Crystal  Space group  measured  Method  Remark  Result
K2LaRu2O7  I4/mmm  -  r²SCAN  -  maximum atomic magnetic moment μ_max 1.19 μB; net magnetization 0.00 T; absolute spin polarisation at the Fermi level 0.0 %; energy gain of the FM state over the most stable alternative spin configuration -23 meV per magnetic atom
CrB₃C  No. 31  -  r²SCAN  -  maximum atomic magnetic moment μ_max 0.35 μB; net magnetization 0.00 T; absolute spin polarisation at the Fermi level 0.0 %; energy gain of the FM state over the most stable alternative spin configuration -1 meV per magnetic atom
CaLa₂Cu₂O₆  No. 139  -  r²SCAN  -  maximum atomic magnetic moment μ_max 0.49 μB; net magnetization 0.00 T; energy gain of the FM state over the most stable alternative spin configuration -72 meV per magnetic atom
V₄BeSiSb₂  No. 140  -  r²SCAN  -  maximum atomic magnetic moment μ_max 1.75 μB; net magnetization 0.00 T; absolute spin polarisation at the Fermi level 0.0 %; energy gain of the FM state over the most stable alternative spin configuration -118 meV per magnetic atom
elpasolite Cs₂KCuF₆  -  -  PBE  -  maximum atomic magnetic moment μ_max 1.11 μB; net magnetization 0.00 T; energy gain of the FM state over the most stable alternative spin configuration -2 meV per magnetic atom
VMn₂B₂C  No. 65  -  PBE  -  maximum atomic magnetic moment μ_max 1.18 μB; net magnetization 0.00 T; absolute spin polarisation at the Fermi level 0.0 %; energy gain of the FM state over the most stable alternative spin configuration -10 meV per magnetic atom
MnO2  P2/m  MnO2 (P42/mnm): ordered moment 2.34 μB (for Mn)  r2SCAN+U  -  maximum atomic magnetic moment μ_max 2.71 μB; net magnetization 0.84 T; energy gain of the FM state over the most stable alternative spin configuration -10 meV per magnetic atom
CuO  No. 127  CuO (C2/c): ordered moment 0.6 μB (for Cu, approximate)  r²SCAN  the magnetic order is undecided  maximum atomic magnetic moment μ_max 0.62 μB; net magnetization 0.28 T; absolute spin polarisation at the Fermi level 29 %; energy gain of the FM state over the most stable alternative spin configuration -38.8 meV per magnetic atom
CeRu₄Si₄  No. 139  -  r²SCAN  -  maximum atomic magnetic moment μ_max 0.64 μB; net magnetization 0.00 T; absolute spin polarisation at the Fermi level 0.0 %; energy gain of the FM state over the most stable alternative spin configuration -15 meV per magnetic atom
V₂O₃  No. 15  ordered moment 1.2 μB (monoclinic, for V, low-temperature insulating phase)  r²SCAN  -  maximum atomic magnetic moment μ_max 1.37 μB; net magnetization 0.00 T; absolute spin polarisation at the Fermi level 0.0 %; energy gain of the FM state over the most stable alternative spin configuration -22 meV per magnetic atom
Eu₂PtPCl  No. 160  -  r²SCAN  -  maximum atomic magnetic moment μ_max 6.85 μB; net magnetization 1.39 T; absolute spin polarisation at the Fermi level 77 %; energy gain of the FM state over the most stable alternative spin configuration 5 meV per magnetic atom
LiMnInS₃  No. 160  -  r²SCAN  -  maximum atomic magnetic moment μ_max 4.10 μB; net magnetization 0.00 T; energy gain of the FM state over the most stable alternative spin configuration -144 meV per magnetic atom